First-principles data

Experimentally, CoO (Fm-3m) has a volume of 9.68 Å³/atom (diffraction). r²SCAN+U predicts that wurtzite CoO (P6$_{3}$mc) has an average volume per atom of 11.9 Å³/atom.
DFT-r2SCAN predicts that NaHgPO$_{4}$ (Cmcm) has an average volume per atom of 12.7 Å³/atom.
Our DFT code (PBEsol) predicts that the Pt electrode on +0%-strained, BO$_{2}$-terminated BaZrO$_{3}$ surface-modified with Ti has an equivalent dead-layer thickness of 0.293 Å of SiO₂ and a work of separation (WoS) of 2.42 J/m².
DFT-PBEsol predicts that Al on P on 2-plane ZnS on Si(110) has a log10 of the density of states at midgap of 13.57 per eV and cm² and a work of separation (WoS) of 1.11 J/m².
DFT-r2SCAN predicts that PdCuZn$_{2}$ (P4/mmm) has a crystal density of 9.40 g cm⁻³, a decomposition energy (negative if stable) of 15 meV/atom, a crystal binding energy relative to isolated atoms of 3.07 eV/atom and a density of states at the Fermi level of 0.34 per eV per atom.
DFT-r2SCAN predicts that cubic ZrC has a magnetic moment of 0.00 μB per atom.
DFT-r2SCAN predicts that Pt$_{7}$AuO$_{16}$ (C2/m) (remark: the magnetic order is undecided) has a maximum on-site magnetic moment of 0.33 μB, a magnetization of 0.04 T and an energy by which FM order is favored over the best competing order of 9 meV per magnetic atom.
DFT-r2SCAN gives Au$_{5}$Sn (21$\bar{3}$0) (P$\bar{6}$2m) a surface energy of 0.63 J/m².
VASP (PBEsol with hybrid band edges) gives Na-doped SnS (10^19.83 cm⁻³) grown at 700 °C with an anion share of 1 a log₁₀(p/cm⁻³) of 20.01, a log₁₀ of the concentration of compensating charges in cm⁻³ of 15.18, a log₁₀(solubility/cm⁻³) of 20.55 and a supersaturation expressed as a chemical potential difference of -0.310 eV.
DFT-HSE06 gives Na2Ge4O9 (C2) a calculated band-gap energy of 4.73 eV.
DFT-r2SCAN gives LaLuS$_{3}$ (Pnma) a crystal density of 5.59 g cm⁻³, a decomposition energy (negative if stable) of -7 meV/atom and a crystal binding energy relative to isolated atoms of 5.87 eV/atom.
Our DFT code (PBEsol) gives SiC: 4H-SiC with 3 O added and 1 C removed, in charge state +2, structure cf0f6b an energy relative to the initial configuration of -1.37 eV.
a hydrogen-like model (on r²SCAN+rVV10's band mass) predicts that interstitial H in Cd4SiSe6 (Cc) (remark: a hydrogen-like estimate) has a deepest defect transition level, from the nearer of the VBM and CBM of 0.02 eV and an E$_{C}$ − E$_{D}$ of 0.02 eV.
Our DFT code (r²SCAN) predicts that Be-doped GaAs (10^19.72 cm⁻³) grown at 750 °C with an anion share of 0.7 has a log₁₀(p/cm⁻³) of 19.72, a log₁₀ of the concentration of compensating charges in cm⁻³ of 14.64 and a supersaturation expressed as a chemical potential difference of -0.382 eV.
r²SCAN+U gives delafossite CuFeO2 (R-3m) a calculated minimum direct band gap of 1.04 eV.
r²SCAN+rVV10 predicts that Be3Te2I2 (P-4m2) has an average volume per atom of 26.4 Å³/atom.